Simulation summary

At the DFT-LDA level, CoIr3C (space group P4/mmm) (remark: doubtful: the cell and its end members may not have kept one structure) shows a ΔE_mix vs. Pm-3m Co4C and Pm-3m Ir4C of -52.49 meV atom⁻¹.
According to PW91, C (space group Fd-3m) has a volume of 5.7 A^3/atom. Experiment gives it a volume of 5.67 Å³/atom (diffraction).